Experiment gives TiFe2O4 (spinel, Fd-3m) a bulk modulus of 147 GPa. At the optB88-vdW level, inverse spinel TiFe2O4 [Imma] shows an incompressibility of 166 GPa. Experiment gives KBr (Fm-3m) a bulk modulus of 15 GPa. At the RPA level, rock-salt KBr [Fm-3m] (on the r2SCAN+rVV10 structure) shows an incompressibility of 18 GPa. In the lab, FeSiO3 (Pbca) shows a bulk modulus of 100 GPa (orthoferrosilite). At the PBE0, Reuss's bound, as under hydrostatic pressure level, FeSiO3 [Pbca] shows an incompressibility of 74 GPa. In experiments on BaF2 (Fm-3m), the bulk modulus is 58.4 GPa (298 K, adiabatic, from single-crystal elastic constants, ultrasonic). At the optB88-vdW level, frankdicksonite (BaF2) shows an incompressibility of 60 GPa. In the lab, MoSi2 (I4/mmm) shows a bulk modulus of 210 GPa. According to BEEF-vdW, alpha-MoSi2 has an incompressibility of 207 GPa. Experimentally, Cr2NiO4 (I41/amd) has a bulk modulus of 183 GPa (powder, 300 K, synchrotron XRD in helium-loaded diamond-anvil cell). At the r2SCANh, Reuss's bound, as under hydrostatic pressure level, nichromite (Cr2NiO4) shows an incompressibility of 189 GPa. As measured, NdPO4 (P21/c) has a bulk modulus of 127 GPa (polycrystal). According to r2SCANh, monazite NdPO4 has an incompressibility of 129 GPa. In the lab, TaB2 (P6/mmm) shows a bulk modulus of 336.3 GPa (AlB2-type hexagonal, powder, equation of state from high-pressure X-ray diffraction). At the rVV10 level, hexagonal TaB2 shows an incompressibility of 301 GPa. As measured, NaF (Fm-3m) has a bulk modulus of 46.5 GPa (rocksalt, 293 K). According to r2SCAN, rock-salt NaF [Fm-3m] has an incompressibility of 56 GPa. In the lab, Cd2SiO4 (Fddd) shows a bulk modulus of 119.5 GPa (thenardite structure, high-pressure structure refinement). At the PBE+D3 level, Cd2SiO4 [Fddd] shows an incompressibility of 118 GPa. Measurements on AgAuTe4 (P2/c) find a bulk modulus of 41.1 GPa (low-pressure monoclinic P2/c, single crystal, 300 K, high-pressure XRD). According to r2SCAN+D3, AgAuTe4 [P2/c] has an incompressibility of 35 GPa. Experiment gives Cr2FeO4 (Fd-3m) a bulk modulus of 203.3 GPa (chromite, spinel, single crystal, 298 K, adiabatic). At the HSEsol level, chromite (Cr2FeO4) shows an incompressibility of 210 GPa.